Computed values

Mg3Hf2O7 (Cmc21, orthorhombic) (+4.5% (001) biaxial strain, out-of-plane dimension fixed) was studied in LAK, where its calculated energy band gap equals 4.5 eV.
Mo6C5 (C2/m, monoclinic) was studied in DFT-PBEsol, where its volume per atom equals 11 Å3/atom.
Within DFT-PBEsol, Ni2Cu3Al3 (P4mm) is found to have a ΔEf of -0.2 eV/atom.
Within DFT-PBEsol, RbLaS2 (R-3m) is found to have a me* of 0.64 m0.
KHgCl3 (Pm-3m, cubic) was studied in PET-MAD-S 1.6 (machine-learned potential), where its volume per atom equals 29 Å3/atom.
Within PET-OMAD-S (machine-learned potential), LaCN2Cl (P21/m, monoclinic) is found to have a volume per atom of 16 Å3/atom. When it is measured, the volume is 15.92 Å³/atom (diffraction).
Within DFT-PBEsol, ZrSnGeSi3N8 (R3m, rhombohedral) is found to have a volume per atom of 10 Å3/atom.
TiMo2Si2C5 (R3m, rhombohedral) (+1.5% strain applied along the [1-100] axis) was studied in DFT-PBE, where its length of lattice vector a equals 3.210 Å, its lattice parameter c equals 40.75 Å, its density ρ equals 4.927 g/cm^3, its average nearest-neighbor distance equals 1.948 Å, its shortest Ti nearest-neighbour distance equals 1.984 Å and its maximum first-shell bond length around titanium equals 2.120 Å.
Li2HfWO6 (P4/m, tetragonal) was studied in revPBE, where its ΔEf equals -2.5 eV/atom.
Within DFT-PBE, Na2LiAlF6 (Fm-3m) is found to have a calculated energy band gap of 6.6 eV.
Within DFT-PBEsol, HgPbO3 (R32, rhombohedral) (+2% (0001) biaxial strain, out-of-plane dimension fixed) is found to have an energy difference ΔE with respect to the unstrained lattice of 10.67 meV per atom and an average in-plane stress (tensile positive) of 5.427 GPa.
4H-SiC (+1.6% strain applied along the [1-100] axis) was studied in DFT-PBEsol, where its frequency of the lowest Γ-point optical mode (negative values denote imaginary frequencies) equals 186.4 cm-1.
ScInO3 (R3c) was studied in DFT-r2SCAN, where its volume per atom equals 12 Å3/atom.
IrCo3GeSi3 (R3) was studied in DFT-PBEsol (remark: doubtful), where its Voigt–Reuss–Hill shear modulus equals 99.12 GPa, its VRH-averaged elastic modulus E equals 260.6 GPa, its C11 equals 358.6 GPa, its C12 equals 167.6 GPa, its C13 equals 164.6 GPa and its C33 equals 402.5 GPa.
Within SCAN, Sr2TiMnO6 (P4/mmm) (+0.8% biaxial strain in the (001) plane) (remark: not the ground state) is found to have a maximum local spin moment of 2.620 μB.
Within r²SCAN+rVV10, In3GaTe2Se2 (P3m1) is found to have a volume per atom of 31 Å3/atom.
BaIn2P2 (P63/mmc, hexagonal) was studied in GW (G0W0@PBE), where its calculated minimum direct band gap equals 0.603 eV.
Within MACE-MPA-0 (machine-learned potential), Ni2In2SnSb (P-4m2, tetragonal) is found to have a B0 of 71 GPa.
Ba2SnTiO6 (Fm-3m, cubic) was studied in DFT-r2SCAN, where its ΔEf equals -2.9 eV/atom.
Within DFT (LDA), GaAl5PAs5 (Cm, monoclinic) is found to have a directional harmonic mean hole mass ⟨1/mh*⟩⁻¹ of 0.215 m0.
Within rev-vdW-DF2, C (R-3m, rhombohedral) (+0.5% strain applied along the [1-100] axis) is found to have a lattice parameter c of 20.55 Å, a density ρ of 2.203 g/cm^3, an average nearest-neighbor distance of 1.425 Å, a shortest C nearest-neighbour distance of 1.425 Å, a maximum first-shell bond length around carbon of 1.429 Å and an average lateral strain of -0.031 %. In experiments on unstrained C (phase not stated), the density is 2.25 g/cm³ (293 K, not diamond).
Within DFT (LDA), B2 RuNb (Pm-3m) is found to have a volume per atom of 15 Å3/atom. In experiments on it, the volume is 16.14 Å³/atom (diffraction).
B1 BeSe was studied in DFT-PBEsol, where its volume per atom equals 14 Å3/atom.
ordered Hf0.5Zr0.5MoN2 (Pmm2, orthorhombic) (biaxial ε∥ = -2%, (001) plane) was studied in DFT-PBEsol, where its average DOS within approximately ±0.2 eV of the Fermi level equals 0.304 states/eV per atom, its energy difference ΔE with respect to the unstrained lattice equals 17.79 meV per atom and its average in-plane stress (tensile positive) equals -13.61 GPa.
Within PET-OMAD-S+D3(BJ) (machine-learned potential), MoSTe (P-3m1, trigonal) is found to have a volume per atom of 19 Å3/atom.
AuAg7InBi (Pm, monoclinic) was studied in MACE-MPA-0 (machine-learned potential), where its frequency of the lowest Γ-point optical mode (negative values denote imaginary frequencies) equals 30.18 cm-1.
Within DFT-PBEsol, AgMg (R-3m, rhombohedral) is found to have a C33 of 142.1 GPa, a C44 of 24.85 GPa, a Poisson's ratio (Voigt–Reuss–Hill average) of 0.360, an isotropic aggregate VP of 4.028 km/s, an aggregate shear-wave velocity VS of 1.885 km/s and an elastic Debye temperature θD of 240.7 K.
Within revTPSS, HfGeSi2O8 (P3m1, trigonal) (remark: doubtful: it includes the strain energy of another functional's geometry) is found to have a ΔEf of -2.5 eV/atom.
Within rVV10, a 2D form of GeSb2S2Te2 (+1.6% in-plane biaxial strain) is found to have a me* of 0.12 m0.
Within DFT-PBEsol, Al4AsSb3 (R3m) (+3% biaxial strain in the (0001) plane) is found to have a length of lattice vector a of 4.399 Å, a lattice parameter c of 41.18 Å, a density ρ of 3.957 g/cm^3, an average nearest-neighbor distance of 2.611 Å, a shortest Al nearest-neighbour distance of 2.469 Å and a maximum first-shell bond length around aluminum of 2.685 Å.
Within DFT-PBE, ordered Ba0.5Sr0.5F2 (P4/mmm, tetragonal) is found to have a calculated energy band gap of 6.5 eV.
Within DFT (LDA), calcite-type ScBO3 (biaxial ε∥ = +3.6%, (0001) plane) is found to have an energy difference ΔE with respect to the unstrained lattice of 27.83 meV per atom and an average in-plane stress (tensile positive) of 12.62 GPa.